Calculated properties

* Al4Se3S [P3m1], on the lattice of Ga4Se3S: r2SCAN+D3(BJ) nearest-neighbor distance averaged over all atoms 2.409 Å, average Al-site bond length (4 nearest neighbors) 2.448 Å
* Pb2SSe, sheet, +1% biaxial strain in its plane: DFT (PBEsol) EA 3.08 eV
* SnSi3 [P-4m2]: PET-OMat-S (machine-learned potential) volume 23.8 Å3/atom
* Zn2PCl [P3m1], +3% biaxial strain in the (0001) plane: SevenNet-l3i5+D3(BJ) (machine-learned potential) volume 23.2 Å3/atom
* Cs2PbGeI6 [P4/mmm], at 1.5 GPa: DFT (PBE) volume 44.7 Å3/atom
* MoReS4 [P-3m1]: PBE+D3(BJ) electronic density of states near the Fermi level (within about 0.4 eV) 0.462 states/eV per atom
* Zn2In2S5, sheet: DFT-LDA (remark: doubtful) E_vac − EF 4.03 eV
* cubic diamond (C), +2% biaxial strain in the (110) plane: AIREBO (force field) volume 5.9 Å3/atom [measured: unstrained C (Fd-3m): volume 5.67 Å³/atom (diffraction)]